Simulation summary

GaAl3P4S12Se4 [P1, no. 1], under biaxial strain of -0.5% in the (001) plane by r2SCAN meta-GGA → cell volume per atom 23.6 Å³ per atom
TaSe2 [P42/mnm] by r2SCAN meta-GGA → cell volume per atom 23.2 Å³ per atom [measured: TaSe2 (P63/mmc): volume = 21.67 Å³/atom (diffraction)]
Sc2S2Te [Immm, no. 71], under biaxial strain of +3% in the (001) plane by r2SCAN meta-GGA → cell volume per atom 26.2 Å³ per atom
Al4RhCo3 [Im-3m, no. 229] by MS-B86bl → cell volume per atom 12.0 Å³ per atom
In6GaAlN8 [P3m1], +1.2% biaxial strain in the (0001) plane by DFT (PBEsol) → cell volume per atom 14.4 Å³ per atom
RuCo2GeSi2 [Amm2] by PET-OMat-S (machine-learned potential) → cell volume per atom 12.1 Å³ per atom
VNbZrN3 [Imm2, no. 44] by MACE-MPA-0 (machine-learned potential) → cell volume per atom 10.8 Å³ per atom
Pd2TiZrSi2 [R3m, no. 160] by HSE06 hybrid DFT → cell volume per atom 17.5 Å³ per atom
L10 AuCu [P4/mmm], +0.8% uniaxial strain along [110] by PET-MAD-S 1.6 (machine-learned potential) → cell volume per atom 14.6 Å³ per atom [measured: unstrained AuCu (P4/mmm): volume = 14.39 Å³/atom (diffraction)]
Cu2CdSiTe4 [Fmm2] by HSE06 hybrid DFT → cell volume per atom 28.2 Å³ per atom
HgLi2Br4 [Fmm2, no. 42] by DFT (PBEsol) → cell volume per atom 28.4 Å³ per atom
PdRuHf2P2 [I-42d, no. 122] by PET-MAD-S 1.6 (machine-learned potential) → cell volume per atom 17.8 Å³ per atom
α-CO [P213] by PET-OMAD-S+D3(BJ) (machine-learned potential) → cell volume per atom 21.2 Å³ per atom
InHg7 [Fm-3m, no. 225] by HSE06 hybrid DFT → cell volume per atom 27.3 Å³ per atom
SnPd2 [P63/mmc, no. 194] by r2SCAN-L → cell volume per atom 17.1 Å³ per atom
CuNiCl6 [R-3, no. 148] by optB88-vdW → cell volume per atom 19.8 Å³ per atom
hexagonal vanadium diboride by DFT (PBEsol) → cell volume per atom 7.7 Å³ per atom [measured: volume = 7.82 Å³/atom (diffraction)]
Ba3C [Cmme, no. 67] by r2SCAN meta-GGA → cell volume per atom 41.8 Å³ per atom
MnFe2Co4Pt2 [P3m1], +2% biaxial strain in the (0001) plane by DFT (PBEsol) → cell volume per atom 12.4 Å³ per atom
SnTiCa2O6 [Fm-3m, no. 225] by DFT (PBEsol) → cell volume per atom 12.2 Å³ per atom
Co7Fe [Fm-3m, no. 225], under biaxial strain of -1% in the (001) plane by CHGNet 0.3.0 (machine-learned potential) → cell volume per atom 10.8 Å³ per atom
Ca3Sr3As4Sb2 [P-62m, no. 189] by r2SCAN meta-GGA → cell volume per atom 30.9 Å³ per atom
Mo6W [C2/m, no. 12], under biaxial strain of +1.6% in the (001) plane by r2SCAN meta-GGA → cell volume per atom 16.0 Å³ per atom
AlGaPSb [P3m1, no. 156] by DFT (PBEsol) → cell volume per atom 24.5 Å³ per atom
HgCo2RhSc4 [R-3m, no. 166] by MACE-MPA-0 (machine-learned potential) → cell volume per atom 17.3 Å³ per atom
karrooite (magnesium dititanate), under biaxial strain of -1.6% in the (010) plane by r2SCAN meta-GGA → cell volume per atom 11.2 Å³ per atom [measured: unstrained MgTi2O5 (Cmcm): volume = 11.37 Å³/atom (diffraction)]
Y2GaAl4Si [Amm2], -0.75% biaxial strain in the (001) plane by HSE06 hybrid DFT → cell volume per atom 18.9 Å³ per atom
NiPd2Fe [I4/mmm, no. 139] by PET-OMat-S (machine-learned potential) → cell volume per atom 13.5 Å³ per atom
Sc2CrIr9 [P4/mmm] by r2SCAN meta-GGA → cell volume per atom 14.7 Å³ per atom
Rb2ReF6 [P-3m1] by SevenNet-0+D3(BJ) (machine-learned potential) → cell volume per atom 16.9 Å³ per atom
Ir2CoCr13 [P4/mmm, no. 123] by DFT (PBEsol) (remark: doubtful) → cell volume per atom 11.7 Å³ per atom
X2-Y2SiO5 [C2/c] by r2SCAN meta-GGA → cell volume per atom 13.4 Å³ per atom [measured: volume = 13.83 Å³/atom (diffraction)]